Simulation summary

According to DFT (PBEsol), Cd₂ZnSeTe₂ (P3m1, #156) (remark: doubtful) has a lattice thermal conductivity along the c axis at 300 K of 4.365 W/(m K).
At the DFT (PBEsol) level, InGaAl₄As₆ (P3m1, #156) (remark: doubtful) shows a lattice thermal conductivity along the c axis at 300 K of 10.22 W/(m K).
According to r2SCAN meta-GGA, BaScSe₂F (P4/mmm, #123) (remark: doubtful) has a lattice thermal conductivity along the c axis at 300 K of 7.652 W/(m K).
Experiment gives ZrSiO4 (zircon, I41/amd) a thermal conductivity of 4.8 W/(m K) (along c, 298 K). At the DFT (PBEsol) level, zirconium(IV) silicate (I4̄m2, #119) (remark: doubtful) shows a lattice thermal conductivity along the c axis at 300 K of 4.701 W/(m K).
Experimentally, unstrained BN (hexagonal (α-BN), P63/mmc) has a thermal conductivity of 2.9 W/(m K) (along c). At the r2SCAN+rVV10 level, r-boron nitride (+1% uniaxial strain parallel to [112̄0]) (remark: doubtful) shows a lattice thermal conductivity along the c axis at 300 K of 12.01 W/(m K).
According to DFT (PBEsol), AlBN2 (P-4m2) (+1.5% biaxial strain in the (110) plane) (remark: doubtful: two programs disagree under PBEsol) has a lattice thermal conductivity along the c axis at 300 K of 89.52 W/(m K).
Experimentally, MoTe2 (P63/mmc) has a thermal conductivity of 2.5 W/(m K) (single crystal, along c, 300 K, TDTR). At the r2SCAN+rVV10 level, 2H-molybdenum(IV) telluride (P6₃/mmc, #194) (remark: doubtful: two programs disagree under rVV10) shows a lattice thermal conductivity along the c axis at 300 K of 2.252 W/(m K).
Experimentally, WS2 (P63/mmc) has a thermal conductivity of 2.9 W/(m K) (along c, 295 K, frequency-domain thermoreflectance). According to rev-vdW-DF2, rhombohedral tungsten(IV) sulfide (remark: doubtful: two programs disagree under rev-vdW-DF2) has a lattice thermal conductivity along the c axis at 300 K of 3.413 W/(m K).
At the r2SCAN meta-GGA level, BVO₄ (I4₁/amd, #141) (remark: doubtful) shows a lattice thermal conductivity along the c axis at 300 K of 44.69 W/(m K).
At the r2SCAN meta-GGA level, HgZn7S6Te2 (P3m1) (+3% biaxial strain in the (0001) plane) (remark: doubtful) shows a lattice thermal conductivity along the c axis at 300 K of 1.553 W/(m K).
According to r2SCAN meta-GGA, TiSi₂C₃ (P3m1, #156) (at 10 GPa) (remark: doubtful: two programs disagree under PBEsol) has a lattice thermal conductivity along the c axis at 300 K of 68.45 W/(m K).
As measured, BiTeBr (P3m1) has a thermal conductivity of 1.3 W/(m K) (295 K, less the electrons' part, experimental lattice part). According to rev-vdW-DF2, bismuth tellurium bromide (P6₃mc, #186) (remark: doubtful: two programs disagree under rev-vdW-DF2) has a lattice thermal conductivity along the c axis at 300 K of 0.677 W/(m K).
According to r2SCAN meta-GGA, ZrOTe (P4/nmm) (remark: doubtful) has a lattice thermal conductivity along the c axis at 300 K of 1.343 W/(m K).
According to r2SCAN meta-GGA, In₇P₂AsSb₄ (R3m, #160) (remark: doubtful) has a lattice thermal conductivity along the c axis at 300 K of 8.470 W/(m K).
According to r2SCAN meta-GGA, InGa₃Sb₂As₂ (R3m, #160) (remark: doubtful) has a lattice thermal conductivity along the c axis at 300 K of 13.32 W/(m K).
At the r2SCAN meta-GGA level, Cd₂Hg₂ZnSe₅ (R3m, #160) (remark: doubtful) shows a lattice thermal conductivity along the c axis at 300 K of 0.524 W/(m K).
At the r2SCAN meta-GGA level, ZnGa₄P₄S (R3m, #160) (remark: doubtful) shows a lattice thermal conductivity along the c axis at 300 K of 29.87 W/(m K).
At the r2SCAN meta-GGA level, GaAl₃N₄ (R3m, #160) (remark: doubtful) shows a lattice thermal conductivity along the c axis at 300 K of 61.00 W/(m K).
At the r2SCAN meta-GGA level, Cd3HgSe3Te (P3m1) (remark: doubtful) shows a lattice thermal conductivity along the c axis at 300 K of 1.021 W/(m K).
At the DFT (PBEsol) level, Cd₅HgS₆ (P3m1, #156) (remark: doubtful) shows a lattice thermal conductivity along the c axis at 300 K of 2.691 W/(m K).
According to DFT (PBEsol), delafossite YCuO2 (R-3m) (remark: doubtful) has a lattice thermal conductivity along the c axis at 300 K of 17.65 W/(m K).
According to r2SCAN meta-GGA, Mg₂Zn₃Se₅ (R3m, #160) (remark: doubtful) has a lattice thermal conductivity along the c axis at 300 K of 9.124 W/(m K).
When unstrained ZrO2 (phase not stated) is measured, the thermal conductivity is 2.1 W/(m K) (ceramic, 298 K). At the r2SCAN meta-GGA level, anatase-type zirconium(IV) oxide (I4₁/amd, #141) ((110) in-plane biaxial strain of +2.4%) (remark: doubtful: two programs disagree under PBEsol) shows a lattice thermal conductivity along the c axis at 300 K of 8.389 W/(m K).
According to r2SCAN meta-GGA, Ga₅As₂Sb₃ (R3m, #160) (remark: doubtful) has a lattice thermal conductivity along the c axis at 300 K of 15.08 W/(m K).